Relaxed structures from a DFT study of Nb on Si's site in Si2CN4 (Aea2)

They can include metastable forms and reference structures, such as a clean host or a free molecule. Learned potentials proposed many of the starting structures, and made any amorphous part.

A periodic cell (C12N48NbSi23, charge +1), relaxed in r2SCAN with forces of up to 0.11 eV/Å left:
84
Lattice="10.9346 0 0 5.4673 -6.963 -7.2743 5.4673 6.963 -7.2743" pbc="T T T"
C 16.392 0.022 -14.34
C 10.837 -0.232 -14.222
N 13.843 -1.172 -11.877
N 19.297 -1.186 -11.902
C 13.677 0.02 -11.859
C 19.146 0.011 -11.918
N 18.991 1.205 -11.876
N 13.504 1.212 -11.78
Si 7.76 -4.18 -9.787
Si 15.881 -2.795 -9.772
Si 13.17 -4.162 -9.71
Si 10.442 -2.784 -9.726
Si 11.469 2.844 -9.713
Si 16.963 2.78 -9.735
Si 8.712 4.125 -9.671
Si 14.246 4.156 -9.689
C 10.921 0.034 -9.466
C 16.428 -0.032 -9.479
N 16.614 1.149 -9.524
N 10.711 -1.151 -9.426
N 16.238 -1.219 -9.36
N 11.122 1.221 -9.44
N 17.135 -3.802 -9.122
N 11.674 -3.729 -8.964
N 8.933 -3.212 -8.981
N 12.984 3.222 -8.976
N 15.739 3.695 -8.957
N 10.252 3.809 -8.964
N 14.443 -3.265 -8.925
N 7.526 3.114 -8.949
Nb 5.875 -4.216 -7.292
Si 11.486 -4.13 -7.297
Si 8.783 -2.835 -7.309
Si 14.118 -2.734 -7.307
N 13.557 -1.163 -7.259
Si 7.718 2.739 -7.28
Si 13.139 2.853 -7.303
Si 15.923 3.965 -7.284
Si 10.403 4.168 -7.289
C 13.555 0.04 -7.166
N 11.088 -5.746 -7.061
C 8.241 -0.058 -7.063
N 8.246 -1.267 -7.029
N 8.227 1.146 -7.036
N 13.537 1.234 -7.031
N 5.521 5.549 -6.97
N 10.752 5.794 -7.011
N 5.263 -5.981 -6.872
N 11.632 3.203 -6.553
N 8.882 3.788 -6.553
N 14.387 3.782 -6.559
N 7.598 -3.851 -6.511
N 12.996 -3.778 -6.536
N 10.284 -3.145 -6.545
N 15.623 -2.935 -6.458
N 6.179 2.982 -6.528
Si 13.146 -4.137 -4.861
Si 10.427 -2.789 -4.864
Si 11.5 2.835 -4.882
Si 8.747 4.166 -4.887
Si 14.248 4.167 -4.892
Si 7.701 -4.129 -4.8
Si 4.902 -2.726 -4.76
Si 6.039 2.806 -4.824
N 10.806 -1.166 -4.617
C 10.96 0.029 -4.625
N 11.11 1.224 -4.569
N 5.281 -1.148 -4.368
C 5.462 0.042 -4.425
N 5.637 1.23 -4.396
N 13.051 3.153 -4.171
N 10.278 3.834 -4.16
N 6.144 -3.763 -4.135
N 11.629 -3.779 -4.121
N 3.397 -3.163 -4.073
N 8.907 -3.129 -4.101
N 7.562 3.189 -4.105
N 4.834 3.839 -4.136
C 2.702 -0.031 -2.155
C 8.26 -0.005 -2.161
N 7.992 1.167 -2.183
N 2.823 -1.225 -2.107
N 8.537 -1.175 -2.071
N 2.556 1.17 -2.122

A periodic cell (C12N48NbSi23, charge -1, atomic moments summing to 1.5 μB), relaxed in r2SCAN with forces of up to 0.17 eV/Å left:
84
Lattice="10.9346 0 0 5.4673 -6.963 -7.2743 5.4673 6.963 -7.2743" pbc="T T T"
C 16.419 0.039 -14.329
N 19.358 -1.178 -11.914
N 13.874 -1.145 -11.863
C 19.177 0.015 -11.918
N 18.988 1.204 -11.853
C 13.658 0.043 -11.833
N 13.435 1.224 -11.734
Si 7.753 -4.142 -9.757
Si 13.179 -4.165 -9.708
Si 15.928 -2.865 -9.716
Si 10.46 -2.79 -9.722
Si 16.978 2.763 -9.716
Si 11.477 2.865 -9.723
Si 8.72 4.146 -9.657
Si 14.259 4.133 -9.687
N 10.812 -1.153 -9.498
C 16.423 -0.052 -9.462
C 10.954 0.042 -9.507
N 16.67 1.126 -9.489
N 11.089 1.24 -9.459
N 16.168 -1.225 -9.374
N 17.171 -3.827 -9.126
N 11.682 -3.74 -8.954
N 8.958 -3.174 -8.979
N 12.993 3.208 -8.962
N 14.441 -3.296 -8.919
N 7.541 3.124 -8.934
N 15.75 3.682 -8.944
N 10.262 3.818 -8.945
N 13.481 -1.174 -7.358
Si 11.497 -4.101 -7.276
Si 8.753 -2.868 -7.286
Si 14.161 -2.73 -7.295
Si 7.739 2.759 -7.264
Si 13.153 2.838 -7.288
Si 15.957 4.02 -7.272
Si 10.422 4.178 -7.275
N 15.523 -6.138 -7.179
Nb 5.715 -4.431 -7.237
C 13.515 0.021 -7.2
N 8.335 -1.231 -7.057
C 8.293 -0.03 -7.059
C 15.989 6.68 -7.058
N 11.089 -5.727 -7.033
N 8.267 1.179 -7
N 13.531 1.214 -7.008
N 10.814 5.803 -7.018
N 5.556 5.572 -6.911
N 14.407 3.768 -6.562
N 7.635 -3.87 -6.533
N 13.006 -3.762 -6.518
N 10.306 -3.109 -6.539
N 6.199 2.997 -6.528
N 11.645 3.208 -6.537
N 8.899 3.822 -6.538
N 15.623 -2.825 -6.445
Si 7.68 -4.105 -4.875
Si 10.426 -2.798 -4.851
Si 11.52 2.847 -4.855
Si 8.773 4.197 -4.863
Si 14.273 4.157 -4.897
Si 13.16 -4.128 -4.849
Si 4.899 -2.697 -4.785
Si 6.067 2.811 -4.831
N 10.822 -1.175 -4.56
C 10.975 0.022 -4.609
N 11.126 1.219 -4.597
N 5.71 1.215 -4.454
C 5.464 0.043 -4.382
N 5.216 -1.128 -4.228
N 13.077 3.165 -4.172
N 11.635 -3.791 -4.107
N 6.15 -3.716 -4.126
N 8.914 -3.152 -4.091
N 7.575 3.215 -4.101
N 4.849 3.811 -4.129
N 10.292 3.833 -4.14
N 3.405 -3.164 -4.049
N 7.941 1.134 -2.275
C 2.767 -0.011 -2.178
C 8.244 -0.027 -2.192
N 2.712 1.192 -2.218
N 2.812 -1.215 -2.072
N 8.534 -1.193 -2.067

A periodic cell (C12N48NbSi23, charge -3), relaxed in r2SCAN with forces of up to 0.26 eV/Å left:
84
Lattice="10.9346 0 0 5.4673 -6.963 -7.2743 5.4673 6.963 -7.2743" pbc="T T T"
C 16.41 -0.014 -14.282
C 10.797 -0.086 -14.211
N 13.595 -1.213 -12.057
C 13.526 -0.015 -11.964
N 19.46 -1.156 -11.871
C 19.215 0.022 -11.853
N 13.436 1.18 -11.816
N 18.965 1.2 -11.768
N 15.719 -2.961 -11.373
Si 13.215 -4.169 -9.667
Si 10.504 -2.812 -9.7
Si 15.858 -2.484 -9.685
N 15.44 -0.784 -9.683
Si 11.484 2.838 -9.68
Si 16.985 2.865 -9.669
Si 14.208 4.091 -9.678
Si 7.7 -4.141 -9.645
Si 8.785 4.202 -9.645
N 11.002 -1.193 -9.545
C 11.04 0.01 -9.505
C 16.071 0.234 -9.529
N 11.08 1.213 -9.41
N 16.723 1.234 -9.319
N 9.005 -3.078 -8.966
N 11.698 -3.794 -8.924
N 14.43 -3.249 -8.874
N 7.55 3.237 -8.923
N 12.989 3.159 -8.893
N 10.29 3.797 -8.89
N 15.731 3.777 -8.932
Nb 16.785 -4.124 -7.991
Si 8.733 -2.867 -7.297
Si 7.717 2.79 -7.272
Si 11.495 -4.151 -7.249
Si 14.161 -2.763 -7.227
Si 13.116 2.837 -7.175
Si 10.466 4.089 -7.179
Si 15.924 4.113 -7.243
N 13.468 -1.203 -7.145
C 13.521 0.003 -7.075
N 8.143 1.169 -7.105
N 11.143 -5.785 -6.99
C 8.265 -0.03 -7.047
N 13.56 1.204 -6.965
N 10.742 5.764 -6.968
N 5.22 -5.857 -6.905
N 8.397 -1.222 -6.933
N 5.503 5.658 -6.917
N 7.536 -3.839 -6.58
N 12.999 -3.81 -6.475
N 10.273 -3.194 -6.509
N 15.663 -2.904 -6.498
N 6.191 3.075 -6.521
N 8.915 3.744 -6.505
N 14.403 3.781 -6.503
N 11.664 3.198 -6.377
Si 7.618 -4.154 -4.916
N 10.885 1.16 -4.931
Si 8.743 4.175 -4.855
Si 13.161 -4.133 -4.8
Si 4.932 -2.781 -4.846
Si 10.388 -2.838 -4.833
Si 6.07 2.798 -4.83
Si 14.271 4.143 -4.828
C 10.813 -0.021 -4.717
N 10.731 -1.217 -4.514
C 5.513 -0.006 -4.476
N 5.73 1.177 -4.534
Si 11.439 2.737 -4.441
N 5.304 -1.185 -4.342
N 6.145 -3.767 -4.089
N 11.63 -3.781 -4.075
N 8.876 -3.234 -4.087
N 7.583 3.152 -4.07
N 13.08 3.211 -4.073
N 4.872 3.784 -4.103
N 3.43 -3.157 -4.046
N 11.397 2.168 -2.551
C 8.219 -0.042 -2.177
C 3.001 0.067 -2.182
N 8.024 1.145 -2.16
N 3.08 1.268 -2.222
N 8.379 -1.236 -2.138
N 2.941 -1.147 -2.094

A periodic cell (C12N48NbSi23, charge -3, atomic moments summing to 1.3 μB), relaxed in r2SCAN with forces of up to 0.28 eV/Å left:
84
Lattice="10.9346 0 0 5.4673 -6.963 -7.2743 5.4673 6.963 -7.2743" pbc="T T T"
C 16.396 -0.018 -14.29
C 10.833 -0.055 -14.156
N 13.598 -1.192 -12.046
C 13.545 0.01 -11.962
N 19.445 -1.159 -11.865
C 19.187 0.017 -11.851
N 13.474 1.208 -11.829
N 18.917 1.19 -11.766
N 15.716 -2.952 -11.339
Si 7.798 -4.35 -9.773
Si 13.171 -4.146 -9.668
Si 10.435 -2.861 -9.689
N 15.376 -0.764 -9.67
Si 11.502 2.804 -9.679
Si 16.968 2.87 -9.674
Si 14.207 4.117 -9.666
Si 15.821 -2.471 -9.627
Si 8.79 4.128 -9.644
C 10.995 -0.036 -9.476
C 16.009 0.253 -9.533
N 10.855 -1.233 -9.449
N 11.135 1.162 -9.445
N 16.675 1.247 -9.335
N 8.921 -3.209 -8.967
N 11.635 -3.84 -8.927
N 14.326 -3.176 -8.888
N 7.54 3.203 -8.921
N 12.999 3.155 -8.89
N 10.286 3.727 -8.882
N 15.743 3.821 -8.939
Nb 16.814 -4.114 -7.953
Si 8.736 -2.864 -7.292
Si 7.709 2.8 -7.261
Si 15.934 4.147 -7.255
Si 11.477 -4.163 -7.239
Si 14.146 -2.758 -7.22
Si 13.122 2.847 -7.171
Si 10.458 4.08 -7.186
N 8.488 -1.192 -7.057
N 13.461 -1.193 -7.063
C 8.298 -0.008 -7.092
N 8.13 1.186 -7.073
C 13.519 0.014 -7.026
N 10.753 5.756 -7.032
N 11.101 -5.786 -6.944
N 13.562 1.218 -6.94
N 5.506 5.686 -6.898
N 5.287 -5.824 -6.812
N 12.988 -3.823 -6.482
N 7.539 -3.744 -6.525
N 10.276 -3.176 -6.511
N 15.648 -2.911 -6.485
N 6.184 3.101 -6.524
N 8.911 3.758 -6.496
N 14.409 3.817 -6.537
N 11.664 3.213 -6.372
Si 7.636 -4.12 -4.9
N 10.855 1.21 -4.87
Si 14.288 4.157 -4.865
Si 13.146 -4.138 -4.808
Si 4.934 -2.789 -4.838
Si 10.391 -2.806 -4.833
Si 6.067 2.799 -4.839
Si 8.743 4.192 -4.84
C 10.799 0.022 -4.696
N 5.757 1.164 -4.581
N 10.726 -1.181 -4.526
C 5.513 -0.011 -4.487
Si 11.461 2.793 -4.459
N 5.279 -1.183 -4.324
N 6.154 -3.768 -4.074
N 11.63 -3.754 -4.076
N 8.886 -3.202 -4.069
N 7.569 3.167 -4.074
N 13.136 3.169 -4.145
N 4.862 3.777 -4.104
N 3.434 -3.193 -4.045
N 3.261 1.145 -2.461
N 11.559 2.23 -2.549
C 3.104 -0.038 -2.286
C 8.209 -0.02 -2.168
N 8.054 1.174 -2.159
N 2.959 -1.219 -2.054
N 8.341 -1.218 -2.119

A periodic cell (C12N48NbSi23, charge -2, atomic moments summing to 0.7 μB), relaxed in r2SCAN with forces of up to 0.15 eV/Å left:
84
Lattice="10.9346 0 0 5.4673 -6.963 -7.2743 5.4673 6.963 -7.2743" pbc="T T T"
C 16.42 0.027 -14.32
C 10.959 0.067 -14.335
N 13.995 -1.151 -11.87
C 19.173 0.051 -11.89
N 19.008 1.244 -11.885
N 19.319 -1.144 -11.809
C 13.667 0.008 -11.801
N 13.377 1.166 -11.632
Si 7.747 -4.181 -9.771
Si 13.153 -4.14 -9.711
Si 15.949 -2.894 -9.723
Si 10.413 -2.783 -9.683
Si 16.93 2.802 -9.677
Si 11.499 2.859 -9.671
Si 14.25 4.152 -9.696
Si 8.719 4.131 -9.636
C 16.415 -0.046 -9.473
N 16.519 1.16 -9.46
N 16.305 -1.249 -9.431
N 10.737 -1.144 -9.415
C 10.927 0.047 -9.424
N 11.106 1.238 -9.363
N 17.144 -3.936 -9.147
N 11.665 -3.71 -8.936
N 14.441 -3.281 -8.916
N 8.915 -3.207 -8.949
N 7.535 3.091 -8.93
N 13.021 3.205 -8.932
N 10.266 3.815 -8.926
N 15.766 3.825 -8.931
N 15.376 -6.3 -7.595
Nb 5.573 -4.773 -7.371
Si 11.476 -4.093 -7.267
Si 14.218 -2.769 -7.258
Si 13.221 2.896 -7.257
Si 10.423 4.159 -7.256
Si 8.658 -2.952 -7.246
N 13.762 -1.129 -7.226
Si 7.68 2.745 -7.246
Si 16.014 4.309 -7.245
N 11.14 -5.744 -7.051
C 13.7 0.072 -7.115
N 8.242 -1.297 -7.006
C 8.164 -0.093 -7.021
N 8.089 1.118 -6.98
N 13.632 1.269 -6.969
N 10.768 5.798 -6.986
N 5.776 5.762 -6.832
N 14.425 3.907 -6.554
N 7.575 -4.003 -6.521
N 12.968 -3.702 -6.501
N 10.249 -3.151 -6.531
N 6.159 3.097 -6.534
N 11.675 3.212 -6.535
N 8.911 3.745 -6.53
N 15.651 -3.088 -6.423
Si 7.641 -4.183 -4.866
Si 11.532 2.827 -4.862
Si 8.769 4.172 -4.869
Si 14.264 4.213 -4.88
Si 13.148 -4.089 -4.834
Si 4.928 -2.766 -4.794
Si 10.387 -2.833 -4.847
Si 6.023 2.856 -4.85
N 10.752 -1.192 -4.583
C 10.97 -0.006 -4.637
N 11.191 1.18 -4.648
C 5.45 0.051 -4.508
N 5.644 1.239 -4.532
N 5.247 -1.136 -4.418
N 13.073 3.188 -4.177
N 11.623 -3.785 -4.084
N 6.157 -3.734 -4.061
N 8.896 -3.221 -4.087
N 7.535 3.252 -4.098
N 4.822 3.84 -4.092
N 10.279 3.773 -4.137
N 3.407 -3.142 -4.035
N 2.786 1.161 -2.364
N 7.86 1.158 -2.351
C 8.158 -0.007 -2.264
N 8.364 -1.192 -2.212
C 2.797 -0.034 -2.214
N 2.823 -1.23 -2.031

A periodic cell (C12N48NbSi23, atomic moments summing to 0.8 μB), relaxed in r2SCAN with forces of up to 0.21 eV/Å left:
84
Lattice="10.9346 0 0 5.4673 -6.963 -7.2743 5.4673 6.963 -7.2743" pbc="T T T"
C 21.623 -0.241 -14.271
C 16.41 0.038 -14.343
N 19.32 -1.176 -11.932
C 19.156 0.019 -11.925
N 18.989 1.21 -11.858
N 13.871 -1.153 -11.82
C 13.677 0.038 -11.844
N 13.48 1.228 -11.803
Si 7.771 -4.207 -9.785
Si 13.171 -4.154 -9.704
Si 15.936 -2.893 -9.722
Si 10.433 -2.786 -9.722
Si 16.954 2.723 -9.728
Si 11.461 2.858 -9.724
Si 8.686 4.116 -9.653
Si 14.252 4.152 -9.693
N 10.725 -1.149 -9.453
C 16.48 -0.11 -9.46
C 10.932 0.038 -9.485
N 16.62 1.082 -9.527
N 11.136 1.225 -9.457
N 16.348 -1.304 -9.329
N 17.145 -3.961 -9.13
N 11.67 -3.727 -8.959
N 8.923 -3.196 -8.984
N 12.97 3.246 -8.977
N 15.73 3.647 -8.957
N 10.234 3.8 -8.955
N 14.441 -3.27 -8.92
N 7.515 3.081 -8.936
N 13.477 -1.146 -7.352
Si 11.488 -4.106 -7.286
Si 8.76 -2.824 -7.307
Si 14.13 -2.701 -7.305
Si 7.719 2.76 -7.257
Si 13.14 2.867 -7.305
Si 15.935 3.993 -7.292
Si 10.4 4.179 -7.286
Nb 5.794 -4.274 -7.227
C 13.517 0.053 -7.212
N 8.31 -1.216 -7.063
N 15.861 -6.027 -6.954
N 11.107 -5.731 -7.034
C 8.283 -0.013 -7.044
N 8.266 1.192 -6.961
N 13.541 1.246 -7.039
N 5.561 5.562 -7.012
N 10.777 5.807 -7.047
N 14.392 3.793 -6.567
N 7.595 -3.805 -6.524
N 12.995 -3.747 -6.526
N 10.279 -3.129 -6.545
N 6.176 2.993 -6.523
N 11.633 3.218 -6.548
N 8.877 3.832 -6.54
N 15.604 -2.832 -6.438
Si 13.139 -4.132 -4.858
Si 10.423 -2.8 -4.858
Si 11.507 2.837 -4.875
Si 8.763 4.187 -4.859
Si 14.252 4.166 -4.898
Si 7.682 -4.106 -4.845
Si 4.872 -2.695 -4.754
Si 6.046 2.814 -4.823
N 10.849 -1.187 -4.584
C 10.983 0.012 -4.629
N 11.122 1.21 -4.615
C 5.452 0.049 -4.373
N 5.672 1.227 -4.414
N 5.23 -1.132 -4.245
N 13.059 3.162 -4.176
N 11.612 -3.814 -4.116
N 6.128 -3.739 -4.142
N 3.376 -3.161 -4.053
N 8.897 -3.124 -4.104
N 7.562 3.208 -4.099
N 4.833 3.83 -4.132
N 10.284 3.814 -4.138
N 2.785 1.154 -2.256
C 2.772 -0.051 -2.189
C 8.278 -0.005 -2.165
N 7.981 1.161 -2.208
N 2.758 -1.251 -2.054
N 8.581 -1.17 -2.068

A periodic cell (C12N48NbSi23, charge -3), relaxed in r2SCAN with forces of up to 0.17 eV/Å left:
84
Lattice="10.9346 0 0 5.4673 -6.963 -7.2743 5.4673 6.963 -7.2743" pbc="T T T"
C 21.605 -0.121 -14.345
C 16.37 0.007 -14.34
N 13.848 -1.188 -11.948
N 19.363 -1.158 -11.93
C 13.608 -0.006 -11.901
C 19.205 0.038 -11.936
N 19.066 1.234 -11.9
N 13.347 1.17 -11.803
Si 7.828 -4.279 -9.865
Si 13.214 -4.155 -9.682
Si 10.434 -2.837 -9.723
Si 16.943 2.529 -9.668
Si 11.437 2.838 -9.718
Si 14.243 4.081 -9.712
Si 16.107 -2.831 -9.602
Si 8.657 4.128 -9.627
N 10.735 -1.186 -9.488
C 10.918 0.004 -9.495
N 11.116 1.195 -9.46
N 17.18 -4.216 -9.316
N 16.753 0.926 -9.333
N 16.821 -1.422 -9.123
N 11.688 -3.757 -8.953
N 8.959 -3.301 -9.01
N 12.944 3.217 -8.968
N 15.701 3.571 -8.977
N 14.465 -3.244 -8.903
N 7.47 3.165 -8.946
N 10.214 3.77 -8.946
C 17.243 -0.203 -8.822
C 7.526 -0.127 -7.723
Nb 5.755 -4.039 -7.405
Si 8.659 -2.754 -7.361
N 8.099 -1.243 -7.36
N 13.393 -1.127 -7.394
Si 11.443 -4.104 -7.277
Si 14.096 -2.674 -7.299
Si 7.649 2.634 -7.309
Si 13.136 2.878 -7.292
Si 10.362 4.117 -7.271
Si 15.932 4.057 -7.34
C 13.477 0.066 -7.225
N 7.899 1.026 -7.203
N 11.12 -5.766 -7.05
N 5.466 5.643 -7.122
N 15.987 -5.898 -6.957
N 13.534 1.253 -7.019
N 10.694 5.78 -7.036
N 10.227 -3.127 -6.561
N 14.385 3.827 -6.592
N 7.58 -3.816 -6.536
N 12.95 -3.722 -6.508
N 6.168 3.111 -6.513
N 11.63 3.214 -6.533
N 8.884 3.671 -6.518
N 15.527 -2.709 -6.39
Si 7.615 -4.145 -4.892
Si 10.388 -2.865 -4.858
Si 8.792 4.133 -4.854
Si 14.268 4.176 -4.922
Si 13.107 -4.119 -4.837
Si 6.065 2.835 -4.849
Si 11.496 2.835 -4.843
Si 4.842 -2.675 -4.731
N 11.128 1.168 -4.684
C 10.962 -0.029 -4.647
N 10.821 -1.232 -4.549
N 5.71 1.217 -4.511
C 5.468 0.051 -4.384
N 5.219 -1.115 -4.165
N 13.086 3.158 -4.237
N 11.562 -3.92 -4.105
N 6.094 -3.732 -4.119
N 8.859 -3.2 -4.115
N 7.57 3.194 -4.075
N 4.837 3.814 -4.139
N 10.308 3.84 -4.09
N 3.329 -3.115 -4.034
N 3.018 1.11 -2.568
C 2.927 -0.056 -2.282
C 8.284 -0.035 -2.19
N 8.02 1.144 -2.194
N 8.537 -1.215 -2.138
N 2.86 -1.219 -1.961

A periodic cell (C12N48NbSi23, charge -3, atomic moments summing to 1.5 μB), relaxed in r2SCAN with forces of up to 0.16 eV/Å left:
84
Lattice="10.9346 0 0 5.4673 -6.963 -7.2743 5.4673 6.963 -7.2743" pbc="T T T"
C 16.345 0.027 -14.342
N 13.814 -1.189 -12.008
N 19.396 -1.143 -11.955
C 13.611 -0.006 -11.873
C 19.22 0.052 -11.949
N 19.061 1.245 -11.898
N 13.38 1.168 -11.691
Si 7.782 -4.208 -9.845
Si 13.244 -4.136 -9.674
Si 10.448 -2.827 -9.723
Si 16.066 -2.764 -9.691
Si 16.966 2.585 -9.697
Si 11.45 2.849 -9.727
Si 14.262 4.101 -9.705
Si 8.674 4.146 -9.637
N 10.731 -1.169 -9.496
C 10.918 0.021 -9.494
N 16.761 0.995 -9.371
N 11.112 1.212 -9.447
N 17.156 -4.046 -9.28
N 16.575 -1.304 -9.183
N 11.715 -3.732 -8.955
N 8.976 -3.294 -9.01
N 12.961 3.23 -8.977
N 15.721 3.584 -8.973
N 10.232 3.794 -8.958
N 14.506 -3.233 -8.896
C 17.134 -0.159 -8.862
N 7.496 3.168 -8.95
C 7.439 -0.191 -7.754
N 7.87 -1.373 -7.404
N 13.408 -1.122 -7.402
Nb 5.702 -4.231 -7.312
Si 11.453 -4.081 -7.279
Si 8.617 -2.819 -7.35
Si 14.137 -2.659 -7.29
N 7.938 0.936 -7.274
Si 7.672 2.557 -7.336
Si 13.145 2.883 -7.302
Si 15.969 3.971 -7.32
Si 10.36 4.13 -7.282
C 13.486 0.071 -7.231
N 11.11 -5.748 -7.062
N 13.533 1.259 -7.021
N 5.606 5.52 -7.048
N 10.649 5.801 -7.029
C 16.18 6.688 -7.019
N 15.889 -6.076 -6.938
N 10.236 -3.091 -6.57
N 11.643 3.241 -6.55
N 14.406 3.813 -6.594
N 7.642 -3.971 -6.534
N 12.97 -3.712 -6.521
N 6.18 2.982 -6.51
N 8.887 3.625 -6.541
N 15.567 -2.682 -6.393
Si 7.653 -4.158 -4.876
Si 10.398 -2.83 -4.87
Si 11.504 2.862 -4.865
Si 8.779 4.137 -4.894
Si 14.287 4.183 -4.926
Si 13.13 -4.099 -4.849
Si 6.081 2.805 -4.829
Si 4.875 -2.662 -4.743
C 10.96 0.007 -4.651
N 11.121 1.204 -4.684
N 10.815 -1.194 -4.557
N 5.739 1.21 -4.405
C 5.494 0.041 -4.305
N 13.081 3.192 -4.236
N 11.588 -3.867 -4.12
N 6.112 -3.743 -4.135
N 8.879 -3.176 -4.11
N 5.248 -1.126 -4.105
N 7.59 3.197 -4.073
N 4.857 3.816 -4.144
N 10.305 3.875 -4.144
N 3.356 -3.107 -4.043
N 2.865 1.14 -2.528
C 2.846 -0.034 -2.269
C 8.316 -0.016 -2.172
N 8.056 1.162 -2.181
N 8.572 -1.197 -2.112
N 2.845 -1.208 -1.976

A periodic cell (C12N48NbSi23, charge -2, atomic moments summing to 0.8 μB), relaxed in r2SCAN with forces of up to 0.27 eV/Å left:
84
Lattice="10.9346 0 0 5.4673 -6.963 -7.2743 5.4673 6.963 -7.2743" pbc="T T T"
C 10.784 -0.184 -14.311
C 16.34 0.022 -14.336
N 13.81 -1.216 -12.027
N 19.392 -1.146 -11.929
C 13.624 -0.032 -11.893
C 19.218 0.048 -11.944
N 19.066 1.242 -11.915
N 13.411 1.147 -11.716
Si 7.801 -4.223 -9.849
Si 13.231 -4.151 -9.672
Si 10.441 -2.826 -9.721
Si 16.025 -2.746 -9.709
Si 16.96 2.582 -9.697
Si 11.459 2.832 -9.722
Si 14.256 4.099 -9.709
Si 8.677 4.131 -9.636
N 10.717 -1.174 -9.465
C 10.917 0.013 -9.467
N 16.738 0.986 -9.382
N 11.122 1.202 -9.42
N 17.151 -4.046 -9.255
N 16.558 -1.317 -9.162
N 11.703 -3.739 -8.956
N 8.966 -3.294 -8.997
N 7.497 3.151 -8.956
N 12.966 3.222 -8.973
N 15.724 3.598 -8.981
N 10.242 3.791 -8.971
N 14.499 -3.242 -8.899
C 17.108 -0.156 -8.856
C 7.395 -0.173 -7.744
N 7.812 -1.37 -7.403
Nb 5.821 -4.126 -7.341
Si 11.447 -4.092 -7.282
Si 8.638 -2.766 -7.348
Si 14.126 -2.681 -7.295
N 13.474 -1.122 -7.342
N 7.896 0.942 -7.254
Si 7.663 2.571 -7.334
Si 13.157 2.886 -7.299
Si 15.954 4.002 -7.331
Si 10.364 4.127 -7.293
C 13.528 0.075 -7.196
N 11.096 -5.75 -7.052
N 5.533 5.587 -7.093
N 13.551 1.265 -7.005
N 10.649 5.796 -7.028
N 16.09 -5.954 -6.943
N 10.227 -3.094 -6.57
N 11.648 3.24 -6.559
N 14.406 3.829 -6.582
N 7.624 -3.913 -6.505
N 12.963 -3.72 -6.522
N 6.177 3.036 -6.515
N 8.893 3.618 -6.545
N 15.575 -2.814 -6.403
Si 13.122 -4.109 -4.85
Si 10.406 -2.825 -4.868
Si 11.502 2.857 -4.883
Si 8.767 4.107 -4.896
Si 14.279 4.186 -4.913
Si 7.663 -4.183 -4.834
Si 6.07 2.81 -4.838
Si 4.866 -2.7 -4.734
N 11.135 1.206 -4.665
N 10.81 -1.19 -4.555
C 10.964 0.009 -4.641
C 5.483 0.034 -4.375
N 5.702 1.211 -4.444
N 5.257 -1.141 -4.207
N 13.064 3.198 -4.219
N 11.582 -3.873 -4.12
N 6.109 -3.767 -4.136
N 8.884 -3.178 -4.118
N 7.579 3.173 -4.069
N 4.851 3.815 -4.139
N 10.301 3.858 -4.142
N 3.349 -3.114 -4.044
N 2.845 1.128 -2.511
C 2.836 -0.05 -2.262
C 8.305 -0.024 -2.172
N 8.049 1.155 -2.168
N 8.561 -1.203 -2.12
N 2.842 -1.223 -1.976
